When LaV2CoIr (space group Cmcm, no. 63) is calculated with HSE06, the volume is 17.4 Å^3/atom.

We ran HSE06 on Y2ScGaN4 (space group Pmmm, no. 47) (keeping the Y2ScInN4 lattice) and found that its mean NN distance is 2.358 Å and its average distance from the Ga site to its 6 nearest neighbors is 2.365 Å.

When germania (GeO2) (space group Pna21, no. 33) is calculated with HSE06, the calculated Eg^dir is 5.779 eV. In the lab, GeO2 (rutile, P42/mnm) shows an optical gap of 5.35 eV (direct-allowed transition).

We ran MACE-MPA-0 (machine-learned potential) on sodium hydrogen selenide (NaHSe) (space group R3m, no. 160) and found that its volume is 20.2 Å^3/atom.

We ran PBEsol on CdPt5P (space group P4/mmm, no. 123) (keeping the MgPt5P lattice) and found that its density of states within about 0.2 eV of the Fermi energy is 0.446 states/eV per atom.

We ran vdW-DF2 on Sr2Pd2FeRuGe4 (space group C222, no. 21) (remark: doubtful) and found that its E_form is -0.47 eV per atom.

When ScPd5S (space group P4/mmm) is calculated with SevenNet-l3i5 (machine-learned potential) (remark: without LO-TO splitting), the highest Γ-point phonon frequency is 238 cm^-1.

We ran PBEsol on Mn6GaSn2Si3 (space group Cmmm, no. 65) (at p = 4 GPa) and found that its magnetization M is 0.53 Bohr magnetons per atom.

When Be2Hg4TeSe5 (space group Cm, no. 8) is calculated with MACE-MPA-0+D3(BJ) (machine-learned potential), the E_form is -0.33 eV per atom.

We ran SG4 on ordered In0.25Ga0.75P (space group P-43m, no. 215) (keeping the InGa3As4 lattice) (remark: without LO-TO splitting) and found that its highest Γ-point phonon frequency is 313 cm^-1.

We ran PBEsol on Sc3S4 (space group I4/mmm, no. 139) (ε_biax = +1.6% in the (100) plane, all other strains zero) and found that its electron-phonon resistivity at 300 K is 26.6 uOhm cm.

When La2Sc4InGa5 (space group I4/mmm) is calculated with vdW-DF-cx, the density of states within about 0.4 eV of the Fermi energy is 0.628 states/eV per atom.

We ran r²SCAN+D3(BJ) on TiZrSSe3 (space group P3m1, no. 156) (keeping the TiMoSSe3 lattice) and found that its mean NN distance is 2.539 Å and its average distance from the Zr site to its 6 nearest neighbors is 2.623 Å.

When Ti3S2Se3Te (space group P3m1, no. 156) is calculated with rVV10 (remark: without LO-TO splitting), the highest Γ-point phonon frequency is 332 cm^-1.

We ran PBEsol on CsBrF6 (space group R-3m) (+0.75% biaxial strain in the (11-20) plane) and found that its frequency of the lowest Γ-point optical mode (negative values denote imaginary frequencies) is 20.45 cm^-1.

We ran r2SCAN on V2Pt2S6TeSe (space group Cm) and found that its calculated energy band gap is 0.00 eV.

We ran r2SCAN on Hf2NS (space group P63/mmc, no. 194) and found that its 300 K lattice-scattering resistivity in the basal plane is 28.16 uOhm cm, its phonon-limited resistivity along the c axis at 300 K is 65.76 uOhm cm, its λe-ph is 0.876 and its mean free path of electrons at 300 K is 3.427 nm.

When FeB-type hafnium monosilicide (space group Pnma, no. 62) (at p = 2.5 GPa) is calculated with PET-OMAD-S (machine-learned potential), the volume is 16.4 Å^3/atom. Measurements on HfSi (Pnma) at ambient pressure find a volume of 16.97 Å³/atom (diffraction).

When LaInTe2 (space group R3m, no. 160) is calculated with mBEEF, the E_form is -1.14 eV per atom.

When Sc3InAlN5 (space group Imm2) is calculated with TASK, the reciprocal of the direction-averaged inverse hole effective mass is 0.489 m_e.

When NaCuMgSnSe4 (space group I-4, no. 82) is calculated with PET-MAD-S 1.6 (machine-learned potential), the frequency of the lowest Γ-point optical mode (negative values denote imaginary frequencies) is 52.66 cm^-1.

We ran HSE06 on In3GaN4 (space group P-43m) and found that its volume is 14.4 Å^3/atom.

We ran r2SCAN on monoclinic scandia (uniaxial strain ε = -0.75% along [001]) and found that its first-shell O bond distance (max.) is 2.517 Å and its mean transverse strain ε_trans is 0.212 %.

We ran vdW-DF-cx on NbWAu8 (space group Cmmm, no. 65) and found that its density of states within about 0.2 eV of the Fermi energy is 0.463 states/eV per atom.

We ran r2SCAN on CaSc2ZrO6 (space group R3, no. 146) (at p = 5 GPa) and found that its volume is 12.1 Å^3/atom.

We ran HSE06 on Cd2HfO4 (space group C2/m, no. 12) and found that its calculated Eg^dir is 3.242 eV.

We ran HISS on chalcopyrite copper aluminum sulfide (-3% (110) biaxial strain) and found that its calculated Eg^dir is 3.388 eV, its strain energy is 16.93 meV per atom and its average in-plane stress (tensile positive) is -4.943 GPa. As measured, unstrained CuAlS2 (chalcopyrite, I-42d) has a band gap of 3.5 eV (direct).

We ran SevenNet-0 (machine-learned potential) on beryllia (BeO) (space group F-43m, no. 216) (+2% (110) biaxial strain) and found that its strain energy is 8.108 meV per atom and its average in-plane stress (tensile positive) is 8.831 GPa.

We ran LAK on AgInTe2 (space group P-4m2) and found that its volume is 36.3 Å^3/atom. When AgInTe2 (I-42d) is measured, the volume is 33.02 Å³/atom (diffraction).

We ran r2SCAN on AlRhF6 (space group R-3) (-3% uniaxial strain along [1-100]) and found that its frequency of the lowest Γ-point optical mode (negative values denote imaginary frequencies) is 176.2 cm^-1, its mean high-frequency relative permittivity is 2.715 and its direction-averaged n(0) is 1.648.

We ran PBEsol on Ba4O3 (space group P-43m, no. 215) and found that its B0 is 35 GPa.

We ran rVV10 on PbBrI (space group R-3m, no. 166) (ε_biax = +2% in the (0001) plane, all other strains zero) and found that its strain energy is 3.954 meV per atom and its average in-plane stress (tensile positive) is 0.775 GPa.